DFT results

KCuO (space group Cmcm) | GGA-PBE | volume: 22.4 Å³ per atom; vs experiment: KCuO (I-4m2): volume = 19.82 Å³/atom (diffraction)
TiOF (space group P4/mmm) | r2SCAN+rVV10 | volume: 10.6 Å³ per atom
CeCdF6 (space group P21/m), no spin | r²SCAN | shear modulus: 31.8 GPa | Young's modulus: 82.7 GPa
Lu2CoIn (space group Fm-3m) | r²SCAN | theoretical band gap: 0.00 eV
lithium strontium cadmium nitride Li2SrCdN2 (space group R-3m) | r²SCAN | volume: 14.9 Å³ per atom
BiTeBr (bismuth tellurobromide) (space group Pnma) | r2SCAN+rVV10 | magnetic moment: 0.00 μB per atom
Sr2NiTeO6 (space group I4/m) | r2SCAN+U | magnetic moment: 0.00 μB per atom
vanadium molybdenum oxide V2MoO8 (space group Cmm2) | DD-r2SCANH with spin-orbit coupling | excess of the least direct gap over the band gap by DD-r2SCANH: 0.50 eV
MoSi2 (molybdenum disilicide) (space group F222) | GGA-PBE | theoretical least direct gap: 0.17 eV
RbKMgF4 (space group R3m) | PBE0 | volume: 20.2 Å³ per atom
intermetallic YIrSn (space group P-62m) | r2SCAN+rVV10 | energy above competing phases: -78 meV/atom | states at Fermi level: 0.64 per eV per atom
BiMgO2I (space group P4mm) | r2SCAN+rVV10 | theoretical band gap: 2.34 eV
barium magnesium cadmium antimonide Ba2Mg3CdSb4 (space group C222) | r2SCAN+rVV10 | formation energy: -0.85 eV per atom
radium actinium tantalum oxide Ra2AcTaO6 (space group Fm-3m) | r2SCANh | theoretical least direct gap: 4.96 eV | density: 9.10 g/cm³ | energy above competing phases: 12 meV/atom
LuHTe (space group P-6m2) | GGA-PBE | theoretical band gap: 1.42 eV
RbPt4P (space group P3m1) | r²SCAN | magnetic moment: 0.00 μB per atom